Q: What does DFT (r2SCAN) give for ZrOsBe (P-62m, No. 189)?
A: The heat of formation is -0.23 eV atom⁻¹.

Q: What does hybrid DFT (HSE06) give for Rb2LaLuO4 (P-3m1)?
A: The computed minimum direct band gap is 5.02 eV.

Q: What does r2SCAN+U give for tetragonal perovskite KCrF₃?
A: The calculated density is 3.35 g/cm3 and the signed distance to the hull of all other phases (positive above) is 42 meV atom⁻¹.

Q: What does r2SCAN+rVV10 give for Rb₃LuBr₆ (P2₁/c, No. 14)?
A: The calculated density is 4.07 g/cm3, the signed distance to the hull of all other phases (positive above) is 23 meV atom⁻¹ and the cohesive energy is 3.65 eV atom⁻¹.

Task: estimate the DFT (r2SCAN) result for La₃CoAl (R3, No. 146).
Answer: calculated density 5.90 g/cm3, signed distance to the hull of all other phases (positive above) 146 meV atom⁻¹, cohesive energy 4.11 eV atom⁻¹ and DOS(EF) 0.89 per eV per atom

Q: What does r2SCAN+rVV10 give for ReSbTe (C2/m)?
A: The net spin moment is 0.00 μB/atom.

Task: estimate the r2SCAN+rVV10 result for LaAuO₂(SeO₄) (P2/c, No. 13).
Answer: heat of formation -1.48 eV atom⁻¹

Task: estimate the DFT (r2SCAN) result for Lu₃SnN (Pm-3m, No. 221).
Answer: calculated density 10.92 g/cm3, cohesive energy 5.33 eV atom⁻¹ and DOS(EF) 0.56 per eV per atom

Q: What does DFT (r2SCAN) give for Mo₃Ni₃BP₂ (P-62m, No. 189)?
A: The heat of formation is -0.42 eV atom⁻¹.

Q: What does DFT (r2SCAN) give for KNaCaSn (F-43m)?
A: The calculated density is 2.99 g/cm3, the signed distance to the hull of all other phases (positive above) is 35 meV atom⁻¹ and the cohesive energy is 2.18 eV atom⁻¹.

Q: What does DFT (r2SCAN) give for LiLa2FeO6 (R-3)?
A: The shear elastic modulus is 64.5 GPa and the modulus of elasticity in tension is 166 GPa.

Task: estimate the DFT (PBE) result for UAlSi (P6/mmm, No. 191).
Answer: calculated density 8.24 g/cm3, signed distance to the hull of all other phases (positive above) 177 meV atom⁻¹, cohesive energy 4.86 eV atom⁻¹ and DOS(EF) 2.36 per eV per atom

Q: What does r2SCAN+rVV10 give for CrNb₂S₄ (Cc, No. 9)?
A: The calculated density is 5.03 g/cm3, the signed distance to the hull of all other phases (positive above) is 47 meV atom⁻¹, the cohesive energy is 5.46 eV atom⁻¹ and the DOS(EF) is 0.20 per eV per atom.

Task: estimate the DFT (r2SCAN) result for CoFe₂Se₄ (Pban, No. 50).
Answer: calculated density 4.81 g/cm3 and cohesive energy 3.80 eV atom⁻¹

Task: estimate the hybrid DFT (HSE06) result for Al3PSe3 (Pc).
Answer: average volume per atom 23.7 Å³/atom

Q: What does r2SCAN+U give for LiMn3O6 (P21/m)?
A: The average volume per atom is 9.7 Å³/atom.

Task: estimate the DFT (PBE) result for Rb₂Au₃Tl (Pmma, No. 51).
Answer: calculated density 8.56 g/cm3, signed distance to the hull of all other phases (positive above) -24 meV atom⁻¹, cohesive energy 2.40 eV atom⁻¹ and DOS(EF) 0.11 per eV per atom

Task: estimate the DFT (r2SCAN) result for ZrPtGa (Pnma, No. 62).
Answer: average volume per atom 17.6 Å³/atom

Task: estimate the r2SCAN+D4 result for SiHCl₃ (Pnma, No. 62).
Answer: net spin moment 0.00 μB/atom

Q: What does DFT (r2SCAN) give for LaIrIn (P-62m)?
A: The shear elastic modulus is 31 GPa and the modulus of elasticity in tension is 84 GPa.

Task: estimate the r2SCAN+U result for ZnCo(SeO₃)₂ (P2₁/c, No. 14) (remark: the magnetic order is undecided).
Answer: net spin moment 0.30 μB/atom

Task: estimate the DFT (r2SCAN) result for NaPdIn (P4/nmm, No. 129).
Answer: calculated density 5.82 g/cm3, cohesive energy 2.90 eV atom⁻¹ and DOS(EF) 0.271 per eV per atom

In the lab, Na2WO4 (Fd-3m) shows a volume of 13.59 Å³/atom (298 K, diffraction) and a formation enthalpy of -1547 kJ/mol, or -2.291 eV/atom (cubic, 298 K).
Q: What does DFT-LDA give for Na2WO4 (Fd-3m) (compare: elements)?
A: The V0 (LDA) is 12.73 Å³/atom and the energy of formation ΔEf (DFT-LDA) is -2.378 eV atom⁻¹.

Task: estimate the DFT (r2SCAN) result for NaGaGe₂O₆ pyroxene.
Answer: calculated density 4.87 g/cm3, signed distance to the hull of all other phases (positive above) -6 meV atom⁻¹ and cohesive energy 4.82 eV atom⁻¹

Task: estimate the r2SCANh result for BaMg3S4 (I-42m).
Answer: heat of formation -1.77 eV atom⁻¹

Task: estimate the DFT (r2SCAN) result for LaHfN3 (Pmmn).
Answer: average volume per atom 14.5 Å³/atom

Q: What does r2SCAN+rVV10 give for Na₂SrHgP₂ (Pmc2₁, No. 26)?
A: The heat of formation is -0.69 eV atom⁻¹.

Q: What does DFT (r2SCAN) give for Ni₂CoTeO₆ (R3, No. 146)?
A: The calculated density is 6.35 g/cm3, the signed distance to the hull of all other phases (positive above) is 35 meV atom⁻¹ and the cohesive energy is 4.51 eV atom⁻¹.

In experiments on Cu2Se (cubic, Fm-3m), the density is 6.749 g/cm³ (303 K). In experiments on Cu2Se (phase not stated), the cohesive energy is 3.34 eV per atom (heats of formation).
Task: estimate the r2SCAN+rVV10 result for Cu₂Se (R-3m, No. 166).
Answer: calculated density 6.94 g/cm3 and cohesive energy 3.75 eV atom⁻¹

Task: estimate the DFT (r2SCAN) result for NaCl₃ (Cmcm, No. 63).
Answer: calculated density 2.03 g/cm3, signed distance to the hull of all other phases (positive above) 28 meV atom⁻¹ and cohesive energy 2.32 eV atom⁻¹

Task: estimate the DFT (r2SCAN) result for Fe₁₁CoPt₄ (P-4m2, No. 115).
Answer: calculated density 11.62 g/cm3, signed distance to the hull of all other phases (positive above) 38 meV atom⁻¹, cohesive energy 5.11 eV atom⁻¹ and DOS(EF) 0.44 per eV per atom

Task: estimate the r2SCANh result for Ra₂AcTaO₆ (P1, No. 1).
Answer: average volume per atom 17.7 Å³/atom